First-principles data

Mg2O3Zn(001) surface (Immm), 18.1 Å thick layer by PBE -> CBM depth below vacuum 2.92 eV
RuNiAl4 (R-3m), (11-20) surface, 8.1 Å film by LDA -> workfunction 4.69 eV
Al4Cu5Ir(010) surface (C2/m), 8.0 Å thick layer by PBEsol -> workfunction 4.77 eV
GaPO4 (I-4), neutral P interstitial, 30-atom cell by PBEsol -> maximum host-atom displacement 1.736 Å
MoN (P63/mmc), (11-20) surface, 7.2 Å film by AM05 (remark: doubtful: it includes the strain energy of another functional's geometry) -> specific surface energy 2.74 J/m²
AgAsBrGa(010) surface (Cc), 12.5 Å thick layer by PBEsol -> average distance from each atom to its closest neighbor 2.473 Å, film thickness t from the outermost nuclear positions 11.14 Å, separation of the closest pair of atoms 2.393 Å
AuCuSn2 (P-6m2) by PET-OMat-S (machine-learned potential) -> C44 28.36 GPa, Poisson's ratio (Hill) 0.346, isotropic aggregate VP 3.295 km/s, S-wave velocity of the polycrystalline material 1.599 km/s, ΘD (elastic) 192.1 K
Ir4Cd (R-3m), (10-11) surface, 4.7 Å film by r2SCAN -> average distance from each atom to its closest neighbor 2.577 Å, film thickness t from the outermost nuclear positions 3.504 Å, separation of the closest pair of atoms 2.523 Å
Mg3P2(11-20) surface (P-3m1), 8.3 Å thick layer by vdW-DF-cx -> CBM depth below vacuum 3.18 eV
PbSSeSn(11-20) surface (R3m), 6.3 Å thick layer by PBE -> CBM depth below vacuum 3.89 eV
NiFe, (101) film, about 10 Å thick by LDA -> density of states N(E) averaged over approximately EF ± 0.2 eV 0.973 states/eV per atom, spin polarisation near the Fermi level -42.07 %, largest atomic spin magnetic moment 2.608 Bohr magnetons
GeMgO3 ilmenite(11-20) surface, 7.4 Å thick layer by LDA -> calculated smallest direct gap 2.737 eV; vs expt.: bulk GeMgO3 (Pbca): optical gap 5.68 eV (polycrystal, 295 K, diffuse reflectance)
Pb5S3Te2(11-20) surface (R-3m), 8.6 Å thick layer by PBEsol -> ionization potential (IP) 4.64 eV
SSeTa (P21/m), ultrathin sheet, layer count 1 by rev-vdW-DF2 -> density of states N(E) averaged over approximately EF ± 0.2 eV 0.484 states/eV per atom
Ba2O6ScTa (Amm2), neutral interstitial Cu atom, 30-atom supercell, referenced to the pure elements by RPBE (remark: doubtful: it includes the strain energy of another functional's geometry) -> defect formation enthalpy ΔHf 5.09 eV
In2Ga2Te2SeS (Cm) by r2SCAN+D4 -> conduction-band effective mass 0.14 m_0
GeSiO4 (Pmn21), (100) surface, 6.9 Å film by LDA -> calculated smallest direct gap 1.239 eV
BC8 Ge by PBE -> cell volume per atom 22.0 Å^3/atom; vs expt.: Ge (Fd-3m): volume 22.63 Å³/atom (diffraction)
HfSiO4 (I41/amd), (110) surface, 9.3 Å film by MACE-MPA-0+D3(BJ) (machine-learned potential) -> specific surface energy 1.57 J/m²
rutile IrO2 by PBEsol -> lattice constant a 4.472 Å, length of lattice vector c 3.154 Å; vs expt.: a = 4.499, c = 3.146 Å (rutile)
MoN3W2 (P3m1), Zr substituting for W (site 1 of 4), x_Zr = 6.25% by RPBE -> density of states N(E) averaged over approximately EF ± 0.4 eV 0.662 states/eV per atom
KO3RbSn2 (R-3m) by r2SCAN -> hole eff. mass (directional harmonic avg.) 0.236 m_0
Al2As5In3 (Imm2) by PBE -> formation energy per atom -0.33 eV atom⁻¹
Sn3Se2Te (Immm), (100) surface, 4.4 Å film by PBEsol (remark: doubtful: it includes the strain energy of another functional's geometry) -> specific surface energy 0.31 J/m²